DFT results

At the HSE03 level, SrCaAsI (space group Pmm2) (biaxial ε_∥ = +0.5%, (001) plane) shows a computed E_gap of 1.13 eV.
At the PW91 level, InGaAs2 (space group Cm) (+1.6% uniaxial strain along [010]) (remark: doubtful: the gap is so narrow that the bands may be crossed or inverted) shows a computed E_gap of 0.03 eV. When Ga0.5In0.5As (alloy, F-43m) is measured, the band gap is 0.72 eV (polycrystal, 300 K, direct, n = 5e16 to 2.5e18 cm-3, photoconductivity).
According to DFT-PBE, Fe2CoPt5 (space group P4/mmm) (at the lattice parameters of Fe2CoNi5) has a computed E_gap of 0.00 eV.
At the DFT-PBE level, NbW3 (space group P4/mmm) (+1.5% shear deformation between [100] and [001]) shows a computed E_gap of 0.00 eV.
At the DFT-PBEsol level, Ba2ZrTiO6 (space group Fm-3m) (P = 5 GPa) shows a computed E_gap of 2.30 eV. When Ba2ZrTiO6 (alloy, Pm-3m) at ambient pressure is measured, the band gap is 3.3 eV (diffuse reflectance).
At the GW (G0W0 from PBEsol) level, MgZnO2 (space group P-6m2) (+1.6% [0001] uniaxial strain, lateral dimensions fixed) shows a computed E_gap of 3.00 eV. In experiments on Mg0.5Zn0.5O (alloy), the band gap is 4.5 eV (film, metastable solid solution).
According to HSE03, AlSb (space group Cmcm) has a computed E_gap of 0.00 eV. When AlSb (F-43m) is measured, the band gap is 1.62 eV (300 K).
According to GW (G0W0 from PBEsol), SnGeO4 (space group Cmmm) has a computed E_gap of 2.13 eV.
At the HSE06@PBE level, HfZrSi2O8 (space group I-4m2) (P = 12 GPa) shows a computed E_gap of 7.23 eV.
At the DFT-PBE level, Pt3PdGeSi3 (space group Pm) (biaxial ε_∥ = -1.5%, (100) plane) shows a computed E_gap of 0.00 eV.
At the GFN1-xTB (tight binding) level, Ge3C (space group P63mc) (+2.25% biaxial strain in the (0001) plane, other dimensions held) shows a computed E_gap of 0.00 eV.
At the GW (G0W0 from PBE) level, Li3SbO4 (space group P-43m) shows a computed E_gap of 6.38 eV.
According to DFT (LDA), In4Te2SeS (space group Fmm2) (+2% biaxial strain in the (010) plane, other dimensions held) has a computed E_gap of 0.00 eV.
At the DFT-r2SCAN level, PbTiN2 (space group P4/nmm) (-3.6% (100) biaxial strain, out-of-plane dimension fixed) (remark: doubtful: the gap is so narrow that the bands may be crossed or inverted) shows a computed E_gap of 0.04 eV.
According to DFT-PBE, γ-Si3N4 (space group Fd-3m) (P = 20 GPa) has a computed E_gap of 3.62 eV. In the lab, Si3N4 (cubic spinel, Fd-3m) at ambient pressure shows a band gap of 4.8 eV (powder, soft X-ray absorption and emission spectroscopy).
According to HSE06@PBE, Li2HfWO6 (space group C2) has a computed E_gap of 5.26 eV.
At the DFT-PBE level, MnFePdNi9 (space group P4mm) shows a computed E_gap of 0.00 eV.
At the DFT-HSE06 level, a two-dimensional (2D) nanosheet of CdO (under an in-plane biaxial strain of -2.4%) shows a computed E_gap of 1.05 eV.
At the HSE06@PBE level, Mg3CTe (space group Pm-3m) (+2.4% biaxial strain in the (001) plane) shows a computed E_gap of 1.28 eV.
According to PBE+D3(BJ), Ga7P4As2Sb (space group Cm) has a computed E_gap of 0.72 eV.
According to DFT-PBEsol, NaMnH3 (space group Pm-3m) (+1.5% biaxial strain in the (111) plane) (remark: not the ground state) has a computed E_gap of 0.29 eV.
According to r2SCAN+D3(BJ), α-BeCl2 has a computed E_gap of 7.07 eV.
At the DFT-PBEsol level, MgY4ScOs2 (space group R-3m) (P = 3 GPa) shows a computed E_gap of 0.00 eV.
According to DFT-HSE06, Janus SnSSe (space group P3m1) has a computed E_gap of 1.47 eV. As measured, SnSSe (alloy, P-3m1) has a band gap of 1.59 eV (nanostructure, diffuse reflectance).